Lattice constant c, by material and method

WC-type ZrS (P-6m2). Calculations give 3.462 Å with GGA-PBE, 3.462 Å with r2SCAN meta-GGA and 3.428 Å with GGA-PBEsol. Experiment gives 3.445 Å (powder).

BaCu2O2 (I41/amd). Calculations give 10.05 Å with r2SCAN meta-GGA, 10.05 Å with HSE06 hybrid DFT, 10.08 Å with GGA-PBE and 9.973 Å with GGA-PBEsol. Measurements give 10.064 Å (diffraction).

Sr2Ag2CoO2Se2 (I4/mmm). Calculations give 20 Å with GGA-PBEsol and 19.66 Å with r2SCAN meta-GGA. Experiment gives 19.427 Å (298 K, powder neutron diffraction).

tetragonal double perovskite Sr2GaSbO6. Calculations give 8.008 Å with GGA-PBEsol, 7.961 Å with r2SCAN meta-GGA and 8.116 Å with GGA-PBE. Measurements give 7.9 Å (B-site ordered tetragonal double perovskite, 300 K, laboratory powder XRD) and 7.908 Å (double perovskite).

Er3Co11B4 (P6/mmm). Calculations give 9.719 Å with GGA-PBE. In the lab it is 9.845 Å (Ce3Co11B4 type, 298 K).

Pt3Ga (I4/mcm). Calculations give 7.876 Å with GGA-PBEsol and 7.928 Å with r2SCAN meta-GGA. Measurements give 7.81 Å (γ1', SiU3 type).

UPb (I41/amd). Calculations give 10.05 Å with GGA-PBEsol. Experiment gives 10.518 Å (diffraction).

GdIr2Si2 (I4/mmm). Calculations give 9.96 Å with GGA-PBEsol. Experiment gives 9.93 Å (X-ray diffraction).